Calculated properties

Formula & Symmetry & System & Theory & Remark & Result & experiment \\
\hline
C1 O4 Si1 & P2$_{1}$ & boron on the carbon site (B$_\text{C}$), 1 out of 4 & PET-OMat-S+D3(BJ) (machine-learned potential) & - & substitution energy -2.57 eV & - \\
Pt6 S1 Te5 & Cm & - & PET-MAD-S 1.6 (machine-learned potential) & - & shear modulus (Hill average) 25.51 GPa; Young's modulus (Hill average) 66.07 GPa & - \\
ferroelectric NaNO$_{2}$ & - & (110) face, 15.2 Å thick film & MACE-MPA-0 (machine-learned potential) & - & surface energy 0.19 J/m² & - \\
α-quartz GeO2 & P3221 & (0001) surface, 7.6 Å film & optB88-vdW & - & surface energy 1.20 J/m² & - \\
La2YScO6 & Pm & - & MACE-MPA-0 (machine-learned potential) & - & volume 16.9 Å³ per atom & - \\
BiScSTe2 & R3m & - & DFT-PBEsol & doubtful: the gap is so narrow that the bands may be inverted & mean electron mass 0.71 electron masses & - \\
Ag1 Cu3 O2 & Cmce & (110) face, 8.8 Å thick film & PBEsol+U+D3 & doubtful: the cells may differ in a second way, such as a distortion that only some of them made, so their differences needn't come from the stated change & electron affinity 4.77 eV & - \\
Mo1 S2 & - & neutral sulfur vacancy (V$_\text{S}$) in a sheet, molybdenum-rich, 36 atoms/cell & AM05 & doubtful: it includes the strain energy of another functional's geometry & defect formation energy 1.69 eV & - \\
S2 Se3 Te1 Zn6 & P3m1 & antimony on the selenium site (Sb$_\text{Se}$) (site 1 of 3), 1 out of 9 & DFT-PBEsol & - & substitution energy 2.34 eV & - \\
ordered Hf$_{0.5}$Ti$_{0.5}$S$_{2}$ & P$\bar{3}$m1 & - & r2SCAN+D3(BJ) & - & theoretical band gap 0.55 eV & - \\
ordered Sn$_{0.2}$Si$_{0.8}$C & R3m & gallium on the silicon site (Ga$_\text{Si}$) (site 4 of 4), 1 out of 16 & GFN1-xTB (tight binding) & - & theoretical widest gap near the Fermi level 1.877 eV; theoretical gap between filled and empty levels 0.000 eV & - \\
B2 NiAl & Pm-3m & Pt substituting for Ni, 1 in 16 & DFT-PBE & - & lattice constant a 2.907 Å; mean distance from the doped site to its 8 nearest neighbours 2.583 Å; change in volume per atom 1.462 % & - \\
ordered Cd$_{0.5}$Zn$_{0.5}$O & R3m & (11$\bar{2}$0) face, 10.0 Å thick film & PBE+D3 & - & theoretical smallest direct gap 0.706 eV & - \\
Se1 Te1 & C2 & - & DFT (LDA) & - & theoretical band gap 0.33 eV & Se0.5Te0.5 (alloy, P3121): optical gap = 0.75 eV (approximate, nominal composition, optical absorption) \\
TiTaAl2 & Pmmm & neutral Ti vacancy, 32-atom cell & DFT-PBEsol & - & density of states within about 0.4 eV of the Fermi level 0.664 states/eV per atom & - \\
ordered Sn$_{0.5}$Ge$_{0.5}$O$_{2}$ & - & thin film exposing the (100) face, ~10 Å slab cut parallel to the {110} planes of the tetragonal parent structure & DFT (LDA) & - & electron affinity 7.45 eV & - \\
Rh & - & (110) film, about 8 Å thick, with Fe for the outermost Rh & DFT-PBEsol & - & work function 4.19 eV & - \\
Ba1 Si1 & - & thin film exposing the (100) face, thickness t ≈ 7 Å & DFT-PBEsol & - & work function 3.09 eV & - \\
B3 ZnO & - & yttrium on the zinc site (Y$_\text{Zn}$), 1 out of 16 & DFT-PBEsol & - & theoretical widest gap near the Fermi level 0.748 eV; theoretical gap between filled and empty levels 0.000 eV & undoped ZnO (zinc blende, F-43m): band gap = 3.27 eV \\
ordered VAs$_{0.5}$P$_{0.5}$ & Amm2 & - & PET-OMat-S (machine-learned potential) & - & energy of formation -0.63 eV per atom & - \\
scheelite-type AgReO$_{4}$ & - & (001) face, 5.7 Å thick film & SCAN & - & theoretical band gap 2.20 eV & - \\
Nb1 P3 Ta2 & - & thin film exposing the (10$\bar{1}$0) face, ~10 Å slab cut parallel to {11-20} of the hexagonal parent structure, with W occupying the outermost Ta sites & optB86b-vdW & - & density of states within about 0.2 eV of the Fermi level 0.640 states/eV per atom & - \\
Sb2 Sr1 Zn2 & P$\bar{3}$m1 & - & DFT-PBEsol & doubtful & density of states within about 0.2 eV of the Fermi level 0.042 states/eV per atom & - \\
Si6Ge5Sn & P3m1 & - & GFN1-xTB (tight binding) & - & elastic constant C44 31.65 GPa; Poisson's ratio (Hill average) 0.287; Vickers hardness (empirical estimate) 5.524 GPa & - \\
Al2CO & P-6m2 & (11-20) surface, 5.1 Å film & DFT (LDA) & - & surface energy 1.54 J/m² & - \\
C3 Hf4 N1 & Pm$\bar{3}$m & titanium on the hafnium site (Ti$_\text{Hf}$) (next to 4 C and 2 N), 1 out of 16 & DFT-PBEsol & - & substitution energy 0.61 eV & - \\
Ge2 S5 Sc2 & P$\bar{3}$m1 & 2D slab, 1L & rev-vdW-DF2 & - & cleavage energy 0.29 J/m² & - \\
TaTiSi2 & Cmmm & (100) surface, 8.9 Å film & DFT-r2SCAN & doubtful & density of states within about 0.2 eV of the Fermi level 0.712 states/eV per atom & - \\
α-cristobalite SiO$_{2}$ & - & - & BKS (force field) & - & volume 13.2 Å³ per atom & volume = 14.27 Å³/atom (diffraction) \\
ordered W$_{0.5}$Mo$_{0.5}$N & P$\bar{6}$m2 & (11$\bar{2}$0) face, 4.3 Å thick film & DFT-PBEsol & - & surface energy 2.35 J/m² & - \\
FeSi-type RhSn & - & - & DFT (LDA) & - & volume 16.5 Å³ per atom & volume = 16.92 Å³/atom (diffraction) \\
ordered LiTa$_{0.5}$Nb$_{0.5}$O$_{3}$ & R3 & neutral lithium self-interstitial (Li$_\text{i}$), supercell of 40 atoms & DFT (LDA) & - & largest shift of a host atom 0.427 Å & - \\